DFT results

compound	symmetry	case	method	mean atomic volume [A^3/atom]	expt.
1T-TiSSe	-	-	rev-vdW-DF2	20.2	-
Nd<sub>2</sub>FeAs<sub>2</sub>	Ibam	-	DFT-PBE	23.5	-
rock salt ZrN	-	-	PW91	12.2	volume 11.99 Å³/atom (diffraction)
Cs<sub>4</sub>BiTaCl<sub>12</sub>	R-3m	+1% biaxial strain in the (0001) plane	r²SCAN+D3(BJ)-ATM	32.5	-
ReRu	P-3m1	-	SevenNet-l3i5 (machine-learned potential)	14.4	-
ordered Ta<sub>1.5</sub>Nb<sub>0.5</sub>O<sub>5</sub>	Amm2	-	SevenNet-l3i5 (machine-learned potential)	17.9	-
WMo<sub>2</sub>N<sub>3</sub>	P6<sub>3</sub>/mmc	-	PET-OMat-S (machine-learned potential)	10.1	-
ordered Hf<sub>2</sub>Ga<sub>0.5</sub>Al<sub>0.5</sub>C	P-6m2	-	SevenNet-0 (machine-learned potential)	16.8	-